DFT results

## AlAsO<sub>4</sub> in P2/c
G0W0 with spin-orbit coupling results
calculated band gap: 5.78 eV

## LaTaO4 in C2/c
evGW0 results
calculated band gap: 6.61 eV

## GdAg<sub>9</sub>Au<sub>17</sub> in Cm
DFT (r2SCAN) results
density: 15.44 g/cm³
energy above competing phases: 28 meV/atom
cohesive energy: 3.40 eV/atom
states at Fermi level: 0.31 per eV per atom

## VO<sub>2</sub>(OH) in P-1, (-121) facet
r2SCAN+U+rVV10 results
remark: perhaps lowered by a distortion
surface energy: 0.49 J/m²

## LiAg<sub>4</sub>Cd<sub>7</sub>In<sub>4</sub>Se<sub>15</sub>I(11-1) surface in P1
DFT (r2SCAN) results
surface energy: 0.35 J/m²

## CePmN2 in R-3m
DFT (r2SCAN) results
energy of formation: -1.70 eV per atom

## ReNiSiP in P6<sub>3</sub>mc
DFT (r2SCAN) results
volume: 13.3 Å³ per atom

## Ti<sub>2</sub>Os<sub>4</sub>AlSb in P4/mmm
hybrid DFT (HSE06) results
calculated least direct gap: 0.71 eV
calculated band gap with spin-orbit coupling: 0.66 eV

## KTh<sub>2</sub>Te<sub>2</sub>Se in P-3m1
DFT-PBEsol results
shear modulus: 20 GPa
Young's modulus: 52 GPa

## Cu<sub>2</sub>Si<sub>2</sub>O<sub>5</sub> in Ccc2
r2SCAN+U+rVV10 results
net moment: 0.00 μB per atom

## SrHf<sub>2</sub>ZrN<sub>4</sub>(001) surface in P2/m
DFT (r2SCAN) results
surface energy: 1.45 J/m²

## Pt<sub>3</sub>Ag in Cmmm
DFT (r2SCAN) results
volume: 15.6 Å³ per atom
measured: Pt3Ag (Pm-3m): volume 14.83 Å³/atom (diffraction)

## EuZrSi<sub>2</sub>O<sub>7</sub> in C2, v<sub>O</sub> (q = 0)
DFT (r2SCAN) results
change of the net moment by a vacancy: 0.00 μB

## Bi<sub>3</sub>S<sub>4</sub> in R-3m
r2SCAN+D4 results
volume: 26.4 Å³ per atom

## BaSrBiInO<sub>6</sub> in Pc
DFT (r2SCAN) results
net moment: 0.00 μB per atom

## GaBrCl in C2/m
rev-vdW-DF2 results
energy of formation: -0.93 eV per atom

## KTi2Si4O12 in C2/m, (001) surface
DFT (r2SCAN) results
remark: may be polar
surface energy: 0.46 J/m²

## Ti<sub>22</sub>Ta<sub>2</sub>O<sub>49</sub> in Pmm2
r2SCAN+U results
shear modulus: 60 GPa
Young's modulus: 165 GPa

## LaBN<sub>2</sub>(01-12) surface in R-3c
r2SCAN+rVV10 results
surface energy: 1.41 J/m²

## SrSc<sub>34</sub>O<sub>5</sub>N<sub>30</sub> in I4/m
DFT (r2SCAN) results
energy of formation: -2.33 eV per atom

## Mg<sub>7</sub>Hg<sub>6</sub>ReTe<sub>14</sub> in R3
r2SCAN+rVV10 results
largest atomic moment: 2.86 μB
magnetisation: 0.00 T
lead of parallel spins over the best other order: -17 meV per magnetic atom

## CaTbGaTe<sub>4</sub> in Pnma
hybrid DFT (HSE06) results
remark: 4f levels left out
calculated band gap: 1.67 eV

## BaSr<sub>3</sub>In<sub>2</sub>O<sub>6</sub>Cl<sub>2</sub> in Pm
r2SCAN+rVV10 results
volume: 18.1 Å³ per atom

## Ba2PtTiO6 in Fm-3m
hybrid DFT (HSE06) results
calculated band gap: 2.51 eV